First-principles data

compound & symmetry & system & method & remark & result & measured \\
\hline
strontium orthoplumbate & #55 & - & PBEsol & - & lattice constant a 6.151 Å; lattice constant b 10.09 Å; lattice constant c 3.508 Å; density 6.812 g/cm³; mean distance to the nearest neighbour 2.285 Å & a = 6.159, b = 10.078, c = 3.502 Å (orthorhombic Pbam, single crystal, single-crystal X-ray diffraction, on the paper's own axes) \\
GeSb$_2$Se$_2$Te$_2$ & - & two-dimensional structure & rev-vdW-DF2 & doubtful & ionization potential 4.8 eV & - \\
Ag$_2$SeBr$_6$ & #225 & - & SevenNet-0 (machine-learned potential) & - & lowest optical phonon at the zone centre (negative if imaginary) -72.39 cm⁻¹ & - \\
molybdenum(IV) sulfide & - & two-dimensional structure, in-plane strain: -1%, biaxial & PBEsol & - & work function 5.7 eV & - \\
NiZnSn2 & P-3m1 & - & PBE & without LO-TO splitting & highest zone-center phonon 214 cm-1 & - \\
BiSbSe$_2$Te & #160 & - & r2SCAN+D3(BJ) & doubtful: it includes the strain energy of another functional's geometry & formation energy -0.3 eV/atom & - \\
ordered InP$_{0.5}$As$_{0.5}$ & #115 & - & PBEsol0 & - & computed band gap 1.0 eV & - \\
BiSbTe$_3$ & #160 & -2.25% equibiaxial strain in (0001), other strain components zero & PBE+D3(BJ) & - & mean distance to the nearest neighbour 3.032 Å; shortest distance from Bi to its first shell of neighbours 3.038 Å; longest distance from Bi to its first shell of neighbours 3.198 Å & - \\
Ca2AuN & Fm-3m & - & r²SCAN & - & electron effective mass 0.17 m_e & - \\
iron manganese boride FeMnB & #46 & - & PET-OMat-S (machine-learned potential) & - & formation energy -0.3 eV/atom & - \\
rutile VO2 & P42/mnm & -3.6% uniaxial strain along [001] & MACE-MPA-0 (machine-learned potential) & - & energy relative to the unstrained cell 7.704 meV/atom; uniaxial stress, positive in tension -5.902 GPa & - \\
tungsten rhenium oxide WReO$_6$ & #123 & - & vdW-DF-cx & - & density of states within about 0.2 eV of the Fermi level 0.157 states/eV per atom & - \\